[SCAN+rVV10] FeCo2Ga (Fm-3m), -1.5% uniaxial strain along [111]: net moment = 1.26 μB per atom [experimental value: unstrained FeCo2Ga (Fm-3m): saturation moment per atom 1.26 μB]
[r2SCAN+D3(BJ)-ATM] tetragonal oxygen (P4_2/mnm), at 3 GPa: net moment = 1.00 μB per atom
[WC] orthorhombic VMnIrPt (Pmmm) (remark: doubtful): net moment = 0.33 μB per atom
[r2SCAN meta-GGA] tetragonal Li3UO4 (I4/mmm), +3% uniaxial strain along [100], other dimensions held: net moment = 0.12 μB per atom
[DFT-LDA] tetragonal Fe6ZnGe (P4/mmm), +1.6% biaxial strain in the (001) plane, other dimensions held: net moment = 1.72 μB per atom
[PBEsol+SOC] orthorhombic MnNiIrPt (Pmmm), on the lattice of VNiIrPt: net moment = 0.88 μB per atom
[GGA-PBEsol] orthorhombic Fe3Ga (Immm), +1% uniaxial strain along [010]: net moment = 1.64 μB per atom
[GGA-PBEsol] trigonal NbWTiO9 (P3m1) (remark: doubtful: the cell isn't fully relaxed): net moment = 0.03 μB per atom